Ni3Pd [R-3m, #166], magnetic ordering: ferromagnetic by PBE → N(E) within ~0.4 eV of EF 1.552 states/eV per atom, spin polarization near EF -64.49 %, largest single-site spin moment (m_max) 0.754 μ_B
rock-salt gadolinium monoarsenide by HSE06 → largest single-site spin moment (m_max) 6.886 μ_B
IrSi4Ti3 [Pm, #6], under uniaxial strain of -1% in the [001] direction by PET-OMat-S (machine-learned potential) → strain energy per atom 0.470 meV per atom, σ (uniaxial, tension positive) -1.069 GPa
S4SnTa [P2/m, #10] by r2SCAN+D3(BJ) → computed energy band gap 0.0 eV
BaPbHf2O6 [P4/mmm] by PBEsol (remark: doubtful) → me* 0.82 m₀
zinc telluride (ZnTe) [P6_3mc, #186] by HSEsol → computed smallest direct gap 2.156 eV [expt.: ZnTe (F-43m): band gap = 2.39 eV (2 K)]
ordered WSi0.5Ge0.5 [C2/m, #12] by PBEsol (remark: doubtful: it relaxed to a cell whose proportions differ from the given one's by over 8%) → N(E) within ~0.2 eV of EF 0.664 states/eV per atom, Fermi velocity averaged over the Fermi surface 6.604 10⁵ m/s
TaW3O8 [Pmmm], -1.5% biaxial strain in the (100) plane by PBE → cell parameter a 2.782 Å, lattice parameter b 6.954 Å, c-axis lattice parameter 6.971 Å, D_calc 10.59 g/cm^3, ⟨dNN⟩ 1.977 Å, shortest bond length from W to its first coordination sphere 1.965 Å
MoSSe, two-dimensional structure, both in-plane lattice constants changed by -1.5% by PET-OMat-S (machine-learned potential) (remark: without LO-TO splitting) → highest-frequency Γ mode without LO–TO splitting 420 cm-1
Co2Ge8Ho5Ni15 [Amm2, #38] by PBE → cell volume per atom 15 Å³/atom
perovskite SrTaNO2 [I4/mcm], +4.5% biaxial strain in the (100) plane, other dimensions held by r2SCAN → computed energy band gap 1.2 eV [expt.: unstrained SrTaNO2 (I4/mcm): optical gap = 2.1 eV (powder, diffuse reflectance onset)]
C4Ge4Si5Sn3 [P3m1, #156] by PBEsol → N(E) within ~0.4 eV of EF 0.200 states/eV per atom
AlLaO6Sc2 [R3, #146], at 12 GPa by HSE06 → computed energy band gap 5.9 eV
AlGaN3Y [P3m1, #156], at the lattice parameters of YScAlN3 by PBE → ⟨dNN⟩ 2.215 Å, mean bond length between the Ga site and its 6 nearest neighbours 2.236 Å
Zn4Te2SSe [Amm2], at 2 GPa by Stillinger-Weber (force field) → cell volume per atom 24 Å³/atom
MoNbN2 [I41/amd] by PBEsol → D_calc 8.834 g/cm^3, ⟨dNN⟩ 2.154 Å, cell parameter a 4.342 Å, c-axis lattice parameter 8.650 Å, smallest separation between any molybdenum atom and another atom 2.148 Å
AgAsClGa [I2_12_12_1, #24] by PBE (remark: without LO-TO splitting) → highest-frequency Γ mode without LO–TO splitting 284 cm-1
low cristobalite (silicon(IV) oxide), under uniaxial strain of +1% in the [110] direction by PET-OMat-S (machine-learned potential) → cell volume per atom 15 Å³/atom [expt.: unstrained SiO2 (P41212): volume = 14.36 Å³/atom (301 K, diffraction)]
C2EuMn2 [Fddd, #70] by PBE+U → cell parameter a 6.108 Å, lattice parameter b 8.631 Å, c-axis lattice parameter 9.241 Å
GaInSSe [R3m, #160] by LDA → cell volume per atom 24 Å³/atom
NiAl7 [C2/m] by MACE-MPA-0 (machine-learned potential) → cell volume per atom 15 Å³/atom
H2MgO2, two-dimensional structure by LDA → ionization potential (IP) 4.6 eV
PtS4Zr [P2/m, #10], +6.75% shear, axes [010] and [001] by GW (G₀W₀@LDA) → computed smallest direct gap 1.402 eV
Zn2InAlO5 [P63/mmc], +2% biaxial strain in the (0001) plane by PBEsol → lowest zone-center optical phonon frequency (negative if imaginary) 39.97 cm-1, mean clamped-ion dielectric constant 4.302, static refractive index n(0) averaged over directions 2.074, signed birefringence (nε − nω) -0.048